* monoclinic MgZn2P2 in C2/m: r2SCAN calculated band-gap energy 0.93 eV
* rhombohedral Ir2Ni3 in R-3m, (10-11) surface, slab thickness = 4.5 Å: LDA calculated band-gap energy 0.00 eV
* hexagonal V2CrB6 in P6/mmm, (10-10) surface, slab thickness = 8.9 Å: r2SCAN calculated band-gap energy 0.00 eV
* monoclinic Cd2Hg2ZnSe2S3 in Cm: HSE06 calculated band-gap energy 1.09 eV
* monoclinic Cs2BaI4 in C2/m, (010) surface, slab thickness = 7.6 Å: SG4 calculated band-gap energy 3.11 eV
* monoclinic Y2ZnSn in P21/m, (100) surface, slab thickness = 11.2 Å: HSE06 calculated band-gap energy 0.00 eV
* Au2Cu3Al2, slab cut parallel to the (001) plane, thickness: approx. 13 Å, indexing: ordered cell: HSE06 calculated band-gap energy 0.00 eV
* Sc3As2 in Pnma, (010) surface, 5.8 Å film: r2SCAN calculated band-gap energy 0.00 eV
* monoclinic Cu2HgGeS3Se in Cm, (010) surface, slab thickness = 7.8 Å: HSE06 calculated band-gap energy 2.06 eV
* monoclinic Mn3FeCoPd2Ni in C2/m: HSE06 calculated band-gap energy 0.00 eV
* rhombohedral Ta2VC2 in R-3m, (11-20) surface, slab thickness = 4.6 Å: PBEsol calculated band-gap energy 0.00 eV
* monoclinic Bi3SbTe6 in P21/m, (010) surface, slab thickness = 6.5 Å: HISS (remark: doubtful: the run may have ended in a false, metastable or unconverged electronic or spin state) calculated band-gap energy 0.00 eV
* tetragonal SrPtZn in P4/nmm, (100) surface, slab thickness = 8.7 Å: HSE06 calculated band-gap energy 0.00 eV
* K2LiAlP2 in Ibam: HSE06 calculated band-gap energy 2.72 eV
* monoclinic Cu2Sb2Se5 in C2/m, free-standing 2D crystal, layer count 2: r2SCAN calculated band-gap energy 0.00 eV
* trigonal MgZn2SSe2 in P3m1, (11-20) surface, slab thickness = 6.0 Å: HSE06 calculated band-gap energy 3.30 eV
* Zr3Rh2PdAl3 in P-62m, (10-10) surface, 6.2 Å film: HSE06 calculated band-gap energy 0.00 eV
* hexagonal NbCo in P63/mmc, (10-10) surface, slab thickness = 12.9 Å: PBEsol calculated band-gap energy 0.00 eV
* ScHfSn, slab cut parallel to the (100) plane, ~8 Å slab cut parallel to the {110} planes of the tetragonal parent structure: HSE12 calculated band-gap energy 0.00 eV
* orthorhombic BaCu2HfSe4 in I222, (010) surface, slab thickness = 11.5 Å: HSE06 calculated band-gap energy 2.48 eV
* MgLa2FeSe3S3 in R3: HSE06 calculated band-gap energy 0.00 eV
* tetragonal La4Ag3Sn in I4/mmm, (100) surface, slab thickness = 13.5 Å: HSE06 calculated band-gap energy 0.00 eV
* CaZnAs in C2/m, (001) surface, 12.7 Å film: SG4 calculated band-gap energy 0.48 eV
* α-calcium difluoride: HISS calculated band-gap energy 10.50 eV; vs measured: band gap 12.5 eV
* orthorhombic Ta11W in Cmmm, (010) surface, slab thickness = 13.9 Å: HISS calculated band-gap energy 0.00 eV
* Nb4Sn3 in I4/mmm, (101) surface, 7.0 Å film: rev-vdW-DF2 calculated band-gap energy 0.00 eV
* 3R-copper aluminum dioxide: r2SCAN calculated band-gap energy 2.24 eV
* tetragonal Mo8Cr in I4/mmm, (110) surface, slab thickness = 13.1 Å: HSEsol calculated band-gap energy 0.00 eV
* orthorhombic ZrO2 (zirconium(IV) oxide) in Pbcn: HSE06 calculated band-gap energy 5.98 eV; vs measured: ZrO2 (P21/c): band gap 5.5 eV
* Y3N2 in R-3m, (11-20) surface, 6.9 Å film: HSE03 calculated band-gap energy 0.00 eV
* orthorhombic Sb4Se3Te3 in Immm, (010) surface, slab thickness = 6.0 Å: HISS calculated band-gap energy 0.00 eV; vs measured: bulk Sb2Se1.5Te1.5 (alloy): optical gap 0.09 eV (optical properties)
* tetragonal Ce2Pt5RhB2 in I4/mmm: PBEsol calculated band-gap energy 0.00 eV